Computed values

ErNbO4 (I-4m2) (+4.5% biaxial strain in the (001) plane) was studied in PBEsol, where its mean atomic volume equals 14.9 A^3/atom.
antimony tritelluride (Sb2Te3) (No. 166) (pressurized to 6 GPa) was studied in r2SCAN+D3(BJ), where its mean atomic volume equals 28.9 A^3/atom. Measurements on Sb2Te3 (R-3m) at ambient pressure find a volume of 31.24 Å³/atom (diffraction).
Within MACE-MPA-0+D3(BJ) (machine-learned potential), WMo3S4Se4 (No. 156) is found to have a mean atomic volume of 19.0 A^3/atom.
CdZn2Te3 (No. 20) (+0.75% (100) biaxial strain) was studied in r2SCAN, where its mean atomic volume equals 30.8 A^3/atom.
Within PBEsol, copper aluminum telluride (CuAlTe2) (No. 156) (pressurized to 2 GPa) is found to have a mean atomic volume of 26.2 A^3/atom.
VTa2NbC4 (No. 25) was studied in PBEsol, where its mean atomic volume equals 10.5 A^3/atom.
Na11Li3Co2O9 (P3) was studied in PBE+U, where its mean atomic volume equals 13.5 A^3/atom.
Within PET-OMat-S (machine-learned potential), Au3Cu3Sn2 (Amm2) is found to have a mean atomic volume of 17.5 A^3/atom.
Cd3SeTe2 (No. 44) was studied in PET-OMat-S (machine-learned potential), where its mean atomic volume equals 34.1 A^3/atom.
KTaO2S (No. 123) (pressurized to 10 GPa) was studied in PBE, where its mean atomic volume equals 15.1 A^3/atom.
Re2Se3Te (No. 156) was studied in PBE+D3(BJ), where its mean atomic volume equals 20.2 A^3/atom.
Within optB88-vdW, TaHfC2 (No. 166) is found to have a mean atomic volume of 11.8 A^3/atom.
AlBNSb (No. 187) was studied in r2SCAN+D3(BJ), where its mean atomic volume equals 18.1 A^3/atom.
SrAl2ZrO6 (No. 44) (pressurized to 6 GPa) was studied in rigid-ion Morse (force field), where its mean atomic volume equals 10.2 A^3/atom.
Within PET-OMAD-S (machine-learned potential), orthorhombic tridymite (silicon dioxide) (No. 20) is found to have a mean atomic volume of 15.3 A^3/atom. In the lab, SiO2 (C2221) shows a volume of 15.08 Å³/atom (diffraction).
W3MoTeSe7 (Pm) (+1.5% biaxial strain in the (001) plane) was studied in MACE-MPA-0+D3(BJ) (machine-learned potential), where its mean atomic volume equals 21.6 A^3/atom.
Zn5Al3 (No. 22) was studied in LDA, where its mean atomic volume equals 14.5 A^3/atom.
Pb2HfTiO6 (No. 25) was studied in MACE-MPA-0 (machine-learned potential), where its mean atomic volume equals 14.0 A^3/atom.
Within PBEsol, CoNi3Ge2Si2 (No. 6) (-1.2% (001) biaxial strain) is found to have a mean atomic volume of 12.2 A^3/atom.
Within PBEsol, Li2ClBr (No. 156) is found to have a mean atomic volume of 22.6 A^3/atom.
Within r2SCAN+D3(BJ), NbW2MoS5Te3 (Pm) (-2% biaxial strain in the (001) plane) is found to have a mean atomic volume of 20.4 A^3/atom.
Within LDA, Cd3Al2SiO8 (No. 8) is found to have a mean atomic volume of 11.0 A^3/atom.
lacunar spinel Mo4AlS8 (No. 216) (-0.75% (001) biaxial strain) was studied in PBEsol, where its mean atomic volume equals 17.2 A^3/atom. As measured, unstrained Mo4AlS8 (F-43m) has a volume of 17.65 Å³/atom (diffraction).
Ti3InN4 (Pm-3m) was studied in LDA, where its mean atomic volume equals 9.9 A^3/atom.
Within PBE, Mg3SSe2 (P3m1) is found to have a mean atomic volume of 25.6 A^3/atom.
Within SevenNet-l3i5 (machine-learned potential), FeCoPt2B4 (Pm) (remark: doubtful: it relaxed to a cell whose proportions differ from the given one's by over 8%) is found to have a mean atomic volume of 9.7 A^3/atom.
Within r2SCAN, Nb3Mo3C4 (P4mm) (-1.6% biaxial strain in the (001) plane) is found to have a mean atomic volume of 12.0 A^3/atom.
Mn4CoVO8 (No. 2) was studied in PBE+U, where its mean atomic volume equals 11.8 A^3/atom.
Within PBEsol, Pb5Se3Te2 (No. 12) is found to have a mean atomic volume of 30.3 A^3/atom.
PbSi2 (No. 8) was studied in PBE, where its mean atomic volume equals 26.5 A^3/atom.
Y3Al2BN6 (No. 156) was studied in PET-MAD-S 1.6 (machine-learned potential), where its mean atomic volume equals 13.7 A^3/atom.
beryllium dichloride (BeCl2) (No. 225) was studied in PBE+D3, where its mean atomic volume equals 17.6 A^3/atom. When BeCl2 (Ibam) is measured, the volume is 22.58 Å³/atom (diffraction).